Computed values

## TaRu [P4/mmm], -1% biaxial strain in the (001) plane
PBE results
volume: 16 Å³ per atom
observed: unstrained TaRu (P4/mmm): volume 15.79 Å³/atom (diffraction)

## TiMo2NbO8 (titanium molybdenum niobium oxide) [Cmm2, #35]
PBE results
volume: 11 Å³ per atom

## Sc3InGa2N6 (scandium indium gallium nitride) [P3m1, #156]
PBEsol results
volume: 11 Å³ per atom

## IrWO5 [Amm2], +1.6% biaxial strain in the (001) plane
MACE-MPA-0 (machine-learned potential) results
volume: 14 Å³ per atom